Computed values

1. C₆H₁₈SSi₂ (space group C2/c, No. 15), external pressure of 4 GPa: EV93 electron effective mass m* 1.21 m₀
2. ZrS (space group P4/nmm, No. 129): vdW-DF3-opt2 atomic volume 17.7 Å³ per atom; vs experiment: volume 19.88 Å³/atom (diffraction)
3. Ti₂CaO₄ (space group Cmcm, No. 63): PET-OMat-S (machine-learned potential) atomic volume 10.9 Å³ per atom; vs experiment: volume 10.87 Å³/atom (diffraction)
4. ordered Cd₀.₅Hg₀.₅BeTe₂ (space group I4̄2m, No. 121): HSE06 atomic volume 28.3 Å³ per atom
5. AgCa₂LiCl₆ (space group R3, No. 146), (0001) in-plane biaxial strain of +2%, no out-of-plane cell relaxation: PET-MAD-S 1.6 (machine-learned potential) strain energy 4.438 meV atom⁻¹, mean in-plane stress σ∥ (positive = tensile) 1.351 GPa
6. NbAsP (space group P2/c): r²SCAN atomic volume 17.1 Å³ per atom
7. Cs2Li4WO6 (space group P-3m1): DD-PBE0 calculated E_gap 5.53 eV
8. Co₃CuRu₃ (space group R3m, No. 160): r²SCAN (remark: doubtful) atomic volume 12.5 Å³ per atom
9. CrTaTi₄C₄ (space group P3m1, No. 156): HSE06 density of electronic states g(E) within roughly 0.2 eV on either side of the Fermi level 0.291 states/eV per atom, spin polarization near the Fermi level 8.43 %
10. SnSiAs2 (space group I-42d): LAK (remark: doubtful: it includes the strain energy of another functional's geometry) formation energy per atom 0.21 eV/atom
11. Ag₄Au (space group Immm, No. 71): r²SCAN atomic volume 17.3 Å³ per atom
12. Pd₄W (space group I4/m, No. 87): PBEsol atomic volume 14.6 Å³ per atom